First-principles data

crystal  symmetry  case  expt.  method  remark  result
CrB-type NiB  -  -  volume = 8.02 Å³/atom (diffraction)  HSE03  -  volume 7.8 Å³ per atom
rhombohedral Ba2CuAg  R3m  -  -  DFT-r2SCAN  -  volume 39.0 Å³ per atom
Pt3CuAl2  P3m1  +3.6% biaxial strain in the (0001) plane  -  EAM (force field)  doubtful: it relaxed to a cell whose proportions differ from the given one's by over 8%  lowest optical phonon at the zone centre (negative if imaginary) 36.60 cm⁻¹
rhombohedral PbCdSTe  R3m  -  -  DFT (LDA)  -  bulk modulus 31 GPa
SrC2-II  C2/c  -  -  DFT-r2SCAN  -  calculated band gap 2.53 eV
trigonal Li2BaCaP2  P-3m1  -  -  DFT (LDA)  -  calculated smallest direct gap 0.788 eV
tetragonal CaRh2GeP  I4mm  lattice fixed to that of BaRh2GeP  -  BEEF-vdW  -  density of states within about 0.2 eV of the Fermi level 0.388 states/eV per atom
orthorhombic La2Cu3Ge  Pmm2  lattice fixed to that of La2Zn3Ge  -  DFT-PBEsol  -  electron-phonon coupling constant λ 0.579; electrons' mean free path at 300 K 3.745 nm
MgCdHg3S5  R3m  -3% biaxial strain in the (10-10) plane  -  PBEsol+D3(BJ)  -  volume 23.6 Å³ per atom
hexagonal CsKLa2O4  P-6m2  -  -  DFT-PBEsol  -  lowest optical phonon at the zone centre (negative if imaginary) 34.19 cm⁻¹; mean electronic relative permittivity 3.990; mean lattice thermal conductivity at 300 K 3.852 W/(m K); lattice thermal conductivity across the c axis at 300 K 4.805 W/(m K); lattice thermal conductivity along the c axis at 300 K 1.946 W/(m K); mean lattice thermal conductivity at 300 K with a single isotope of each element 3.859 W/(m K)
tetragonal Ta5Cr  P4/mmm  -  -  DFT-HSE06  -  volume 17.0 Å³ per atom
Ti2S3  R-3m  -  -  rVV10  doubtful: it relaxed to a cell whose proportions differ from the given one's by over 8%  formation energy -1.43 eV per atom
MgO  F-43m  -  MgO (cubic, Fm-3m): thermal conductivity = 37.7 W/(m K) (311 K)  DFT-r2SCAN  -  mean lattice thermal conductivity at 300 K 123.5 W/(m K); mean lattice thermal conductivity at 300 K with a single isotope of each element 139.4 W/(m K)
tetragonal YTiRuAg  P4mm  -  -  PET-MAD-S 1.6 (machine-learned potential)  -  lowest optical phonon at the zone centre (negative if imaginary) 85.65 cm⁻¹
orthorhombic Cs4KClI4  Immm  -  -  MACE-MPA-0 (machine-learned potential)  -  shear modulus (Hill average) 4.37 GPa; Young's modulus (Hill average) 11.33 GPa; highest zone-centre vibration of the computed cell 124.6 cm⁻¹; Poisson's ratio (Hill average) 0.295; longitudinal speed of sound in a polycrystal 2.086 km/s; transverse speed of sound in a polycrystal 1.125 km/s
rhombohedral CaMgSe2  R-3m  -  -  DFT-HSE06  -  calculated band gap 3.38 eV
monoclinic YLuGa2Te6  Cm  -  -  rVV10  -  bulk modulus 27 GPa
cubic Sr3PBr3  Pm-3m  -  -  DFT-r2SCAN  -  mean electron effective mass 0.41 electron masses
rhombohedral Ga4AlN2As3  R3m  -  -  PET-OMAD-S (machine-learned potential)  -  bulk modulus 91 GPa
rhombohedral ordered LaTe0.5S0.5  R-3m  -  -  DFT-HSE06  -  density of states within about 0.2 eV of the Fermi level 0.237 states/eV per atom; mean Fermi velocity 4.330 10⁵ m/s
NbRh2Hg  I4/mmm  +1% biaxial strain in the (001) plane  -  DFT-r2SCAN  without LO-TO splitting  highest zone-center phonon frequency 179 cm⁻¹
orthorhombic SiC  Imm2  +2.25% (010) biaxial strain, out-of-plane dimension fixed  unstrained SiC (cubic, F-43m): smallest direct gap = 6.0 eV (300 K)  WC  -  calculated smallest direct gap 1.608 eV
rhombohedral Mg2Hg2S3Se  R3m  -1% equibiaxial strain in (11-20)  -  DFT-r2SCAN  -  energy relative to the unstrained cell 1.293 meV/atom; mean in-plane stress, positive in tension -0.823 GPa
Cd4S3Se  I4/mmm  -1% uniaxial strain along [100]  -  r²SCAN-L  -  energy relative to the unstrained cell 1.894 meV/atom; uniaxial stress, positive in tension -1.122 GPa
monoclinic GaIn4BAs6  Cm  -  -  DFT-HSE06  -  formation energy -0.17 eV per atom
YScGa  P4/nmm  -  -  DFT-HSE06  -  density of states within about 0.2 eV of the Fermi level 0.732 states/eV per atom; shear modulus (Hill average) 41.02 GPa; Young's modulus (Hill average) 101.9 GPa; elastic constant C11 93.70 GPa; elastic constant C12 61.51 GPa; elastic constant C13 35.04 GPa
Cu2ZnHfSe4  I-4  -  -  mBEEF  doubtful  hole mass (harmonic mean over directions) 0.848 m_e
orthorhombic VRu2  Immm  -0.8% equibiaxial strain in (100)  -  DFT-r2SCAN  without LO-TO splitting  highest zone-center phonon frequency 239 cm⁻¹
ZnAl2O4 spinel  -  -0.5% equibiaxial strain in (001)  unstrained ZnAl2O4 (Fd-3m): thermal conductivity = 27.3 W/(m K) (ceramic, 97.0% dense, xenon flash)  DFT-r2SCAN  -  mean lattice thermal conductivity at 300 K 30.76 W/(m K); lattice thermal conductivity across the c axis at 300 K 30.59 W/(m K); lattice thermal conductivity along the c axis at 300 K 31.11 W/(m K); mean lattice thermal conductivity at 300 K with a single isotope of each element 31.68 W/(m K)
AlB2-type TiB2  P6/mmm  -1.2% biaxial strain in the (10-10) plane  -  HSEsol  -  lowest optical phonon at the zone centre (negative if imaginary) 559.6 cm⁻¹
rhombohedral TlYTe2  R3m  -  -  DFT-PBEsol  doubtful: the gap is so narrow that the bands may be inverted  mean electron effective mass 0.39 electron masses
hexagonal YGe2  P6/mmm  -  -  MS2  -  density of states within about 0.2 eV of the Fermi level 0.458 states/eV per atom; mean Fermi velocity 7.090 10⁵ m/s